## Fr2HfH6 (P-3m1)
DFT-PBEsol results
calculated Eg^dir: 1.524 eV

## K2GeF6 (Fm-3m)
DFT (r2SCAN) results
ΔHf: -2.99 eV/atom
measured: K2GeF6 (P-3m1): formation enthalpy = -2603 kJ/mol (at 298 K, by solution calorimetry)

## LuMoO4 (C2/c)
PET-OMat-S (machine-learned potential) results
remark: without LO-TO splitting
ω_max(Γ): 731 cm-1

## massicot (lead monoxide), +2% [010] uniaxial strain
hybrid DFT (HSE06) results
calculated band gap: 2.98 eV
measured: unstrained PbO (orthorhombic, Pbcm): band gap = 2.67 eV (300 K, indirect)

## LaCu4In (Cmmm)
DFT (r2SCAN) results
DOS within ~0.2 eV of EF: 0.498 states/eV per atom

## Ca3YNP2 (Immm), -1.5% [001] uniaxial strain
DFT-PBEsol results
calculated Eg^dir: 0.769 eV

## In2ZrI6 (R-3)
DFT (LDA) results
remark: doubtful: it includes the strain energy of another functional's geometry
ΔHf: -1.18 eV/atom

## La2InO2 (I4/mmm)
DFT (r2SCAN) results
remark: doubtful: the average over energy may be far from the value at the Fermi level itself, and can even change the other way
DOS within ~0.2 eV of EF: 0.884 states/eV per atom